[LDA] LaPt2Al3 in P6/mmm: computed bandgap energy = 0.00 eV
[HSEsol] ZnSiP2 in P-4m2: computed bandgap energy = 1.39 eV; vs measured: ZnSiP2 (chalcopyrite, I-42d): band gap = 2.07 eV (298 K, pseudodirect, possibly indirect)
[r²SCAN+rVV10] Li2PtS3 in C2/m: computed bandgap energy = 1.41 eV
[r²SCAN] LiNiSn in P4/nmm: computed bandgap energy = 0.00 eV
[r²SCAN] LiBH4 in P21: computed bandgap energy = 7.05 eV
[r²SCANh] Na3AlAs2 in Ibam: computed bandgap energy = 1.92 eV
[r²SCAN0] KAlSi3O8 in Cm: computed bandgap energy = 8.03 eV
[r²SCAN+rVV10] KLuS2 in R-3m: computed bandgap energy = 2.64 eV; vs measured: optical gap = 4.03 eV (at room temperature, by photoluminescence excitation, on Eu-doped single-crystalline platelets)
[HSEsol] LaYCu2Te4 in C2/m: computed bandgap energy = 0.14 eV
[r²SCAN+U] Li3MnFe2F12 in I41md: computed bandgap energy = 1.68 eV
[HSE06] Na2Li2Si3O8 in I-4: computed bandgap energy = 6.19 eV
[HSE06] BaBO2Cl in P21: computed bandgap energy = 7.06 eV